InGa2Sn in P4/mmm / HSE06 hybrid DFT / calculated electronic band gap: 0.0 eV
GeP in P-3m1 / DFT-LDA (remark: doubtful: it relaxed to a cell whose proportions differ from the given one's by over 8%) / V/N: 19 A^3/atom [experiment: GeP (C2/m): volume = 20.75 Å³/atom (90 K, diffraction)]
Ba₂SrAs₂O₈ in R3̄m / r2SCAN+D3(BJ) / hole effective mass mh* harmonically averaged over directions: 2.691 m₀
chalcostibite copper antimony disulphide, (001) biaxial strain, ε∥ = -2.4%, ε⊥ = 0 / r2SCAN meta-GGA (remark: without LO-TO splitting) / highest phonon wavenumber at q = 0 (without LO–TO splitting): 360 cm-1 [experiment: CuSbS2 (chalcostibite, Pnma): highest zone-centre phonon = 335 cm⁻¹ (film, Raman)]
CuAuCdGeS₃Te in P1, pressurized to 4 GPa / r2SCAN meta-GGA / V/N: 22 A^3/atom
titanium monosulphide in Cmcm / r2SCAN meta-GGA / crystal density: 4.477 g/cc / mean nearest-neighbour (NN) spacing: 2.476 Å / lattice parameter a: 3.265 Å / unit cell dimension b: 5.660 Å / unit cell dimension c: 6.418 Å / ⟨d⟩ from the S site to its 6 NNs: 2.476 Å [experiment: TiS (hexagonal, P63/mmc): density = 4.46 g/cm³ (theoretical density)]
LaLuCo₂Si₂ in Imma, uniaxial [100] strain of -1.2% / r2SCAN meta-GGA (remark: doubtful: two programs disagree under PBEsol) / tension-positive uniaxial stress: -2.578 GPa
CaZrBi₂ in R3̄m, uniaxial [11̄00] strain of -1.2% / DFT (PBEsol) (remark: without LO-TO splitting) / highest phonon wavenumber at q = 0 (without LO–TO splitting): 184 cm-1